DFT results

- VTi in P4/nmm: HSE computed VBM–CBM gap 0.00 eV
- Sn<sub>2</sub>CdPbS<sub>4</sub> in Pm, two-dimensional structure, 1 ML: HSE computed VBM–CBM gap 0.88 eV
- LuNiAl2 in Cmcm, (001) surface, 6.8 Å film: HSE computed VBM–CBM gap 0.00 eV
- Ti<sub>6</sub>C<sub>5</sub>O in C2/m: HSE computed VBM–CBM gap 0.00 eV
- vanadyl molybdate in Cm: HSE computed VBM–CBM gap 0.00 eV; vs experiment: VMoO5 (P4/n): band gap = 1.6 eV (photoacoustic spectroscopy)
- RbScGeBr6 in P312, (11-20) surface, 10.5 Å film: HSE computed VBM–CBM gap 3.79 eV
- IrPt3Ni3 in R-3, (10-11) surface, 11.0 Å film: DFT-LDA computed VBM–CBM gap 0.00 eV
- ordered WSe<sub>0.25</sub>S<sub>1.75</sub> in Cm: HSE06+D3(BJ) computed VBM–CBM gap 1.55 eV
- ZnAg2SiS4 in Fmm2: DFT-LDA computed VBM–CBM gap 1.16 eV; vs experiment: ZnAg2SiS4 (monoclinic, Pc): band gap = 3.28 eV (direct)
- Na5InO4 in Pmmn, (010) surface, 11.4 Å film: GGA-PBEsol computed VBM–CBM gap 1.44 eV
- SrLaIn in P63/mmc, (10-10) surface, 9.7 Å film: DFT-LDA computed VBM–CBM gap 0.00 eV
- Ca2PbSnO6 in P21/c, (010) surface, 11.6 Å film: SCAN+rVV10 computed VBM–CBM gap 1.36 eV
- Ga<sub>3</sub>CoZr<sub>2</sub>, thin (10-10)-oriented layer, thickness t ≈ 9 Å (ordered-cell indices), Si substitution at the outermost Ga sites: r²SCAN computed VBM–CBM gap 0.00 eV
- P4N6O in Pnnm, (010) surface, 6.9 Å film: TASK computed VBM–CBM gap 3.35 eV
- lanthanum antimonide(1 1 0) surface in P4/mmm, 11.7 Å thick layer: HSE computed VBM–CBM gap 0.00 eV; vs experiment: bulk LaSb (NaCl type, Fm-3m): band gap = 0 eV (a metal, no gap)
- ordered Ta<sub>2</sub>Se<sub>0.25</sub>S<sub>0.75</sub> in I4mm: mBEEF computed VBM–CBM gap 0.00 eV
- BaAgCuSeS in C2/m: BEEF-vdW computed VBM–CBM gap 1.45 eV
- PtNa<sub>2</sub>S<sub>2</sub>(0 1 0) surface in Immm, 9.9 Å thick layer: rev-vdW-DF2 computed VBM–CBM gap 0.00 eV
- NaTl2CrCl6 in P-3m1, (11-20) surface, 10.3 Å film: HISS computed VBM–CBM gap 4.49 eV
- B<sub>2</sub>CS in I-42d: MVS computed VBM–CBM gap 1.73 eV
- Zn3SSe2 in Cc, (010) surface, 5.9 Å film: HSE computed VBM–CBM gap 3.04 eV
- GaAg<sub>8</sub> in I4/mmm: HSE computed VBM–CBM gap 0.00 eV
- NiCoIr<sub>2</sub>, thin (100)-oriented layer, t ≈ 7 Å, outermost Co atoms replaced with Fe: HSE12 computed VBM–CBM gap 0.00 eV
- Zn<sub>4</sub>Sb<sub>3</sub>PI<sub>4</sub> in Cm: rev-vdW-DF2 computed VBM–CBM gap 0.28 eV
- NaAlSe2 in C2/m, (001) surface, 16.9 Å film: HISS computed VBM–CBM gap 4.03 eV
- Ir2I5Br in Cm: RS-DDH+SOC computed VBM–CBM gap 2.23 eV
- Ni<sub>7</sub>Nb<sub>2</sub> in C2/m: GGA-PBEsol computed VBM–CBM gap 0.00 eV
- Pt<sub>4</sub>SrSb<sub>6</sub> in C2/c: optB88-vdW computed VBM–CBM gap 0.00 eV
- CoRh<sub>2</sub>Ir<sub>8</sub>(0 0 1) surface in C2/m, 5.8 Å thick layer: HSE computed VBM–CBM gap 0.00 eV
- Ga<sub>3</sub>Rh<sub>4</sub>Sc(10-10) surface in R-3m, 3.7 Å thick layer: HSE computed VBM–CBM gap 0.00 eV
- Y<sub>8</sub>Ca(1 1 0) surface in I4/mmm, 22.6 Å thick layer: HSE computed VBM–CBM gap 0.00 eV
- AlGa<sub>2</sub>In<sub>2</sub>Sb<sub>5</sub> in I-4m2: HSE12s computed VBM–CBM gap 0.80 eV